BiGaSeTe₂ (space group R-3m, #166); rVV10; volume 30.4 Å³ per atom
Cd₂Hg₂SSeTe₂ (space group Amm2, #38); DFT (LDA); volume 29.6 Å³ per atom
ordered In₀.₂₅Al₀.₇₅N (space group Pm, #6), (010) in-plane biaxial strain of +2%; DFT-PBEsol; volume 11.9 Å³ per atom
Cu₂HfSe₃ (space group P2₁/m, #11); DFT-PBEsol; volume 20.3 Å³ per atom
CaTaO₃ (space group R3c, #161); DFT-r2SCAN; volume 12.3 Å³ per atom
YPd₂Ga (space group Fm-3m, #225); DFT (LDA); volume 16.9 Å³ per atom
YSeF (space group P4/nmm, #129); DFT-HSE06; volume 21.3 Å³ per atom; vs experiment: YSeF (Pnma): volume = 21.28 Å³/atom (diffraction)
Li6YLuSb4 (space group C2/m); DFT-PBEsol; volume 20.3 Å³ per atom
Nb₂Zn (space group P4/nmm, #129); DFT (LDA); volume 16.2 Å³ per atom
W₂B₃ (space group Imm2, #44); DFT-HSE06; volume 9.6 Å³ per atom
GaCl₂Br (space group C2/m, #12), at 6 GPa; r2SCAN+D3(BJ); volume 23.5 Å³ per atom
K₂ZrTaO₆ (space group Fm-3m, #225); DFT-r2SCAN; volume 13.7 Å³ per atom
ordered Al₁.₅Ga₀.₅Te₃ (space group P1, #1); SevenNet-0 (machine-learned potential); volume 32.9 Å³ per atom
Ga₄AlAs₂Sb₃ (space group Imm2, #44); DFT-r2SCAN; volume 26.4 Å³ per atom
AgCuIn₂Te₄ (space group I-4, #82), at 1 GPa; DFT-r2SCAN; volume 31.5 Å³ per atom
Ta₂Mo₄CrWN₄ (space group I4mm, #107); DFT-HSE06; volume 11.9 Å³ per atom
Sn₄PbS₂Se₃ (space group Imm2, #44); DFT-HSE06; volume 27.2 Å³ per atom
Al₂Ga₂TiO₈ (space group C2/m, #12); SevenNet-0 (machine-learned potential); volume 11.1 Å³ per atom
ordered Rb₂S₀.₅Se₀.₅ (space group R-3m, #166); DFT-PBEsol; volume 39.8 Å³ per atom
omega-Ti; AM05; volume 16.4 Å³ per atom; vs experiment: Ti (P63/mmc): volume = 17.66 Å³/atom (diffraction)
tetragonal SiS₂ (space group I-42d, #122); DFT-r2SCAN; volume 22.3 Å³ per atom; vs experiment: volume = 21.34 Å³/atom (diffraction)
brookite TiO₂ (space group Pbca, #61), [001] axis strained uniaxially by -0.8%; PET-OMat-S+D3(BJ) (machine-learned potential); volume 10.8 Å³ per atom; vs experiment: unstrained TiO2 (Pbca): volume = 10.72 Å³/atom (diffraction)
La₃SnC (space group I4mm, #107); SG4; volume 27.4 Å³ per atom
Cs₄ZnP₂ (space group R-3m, #166), (0001) in-plane biaxial strain of -1.6%; DFT-PBEsol; volume 39.9 Å³ per atom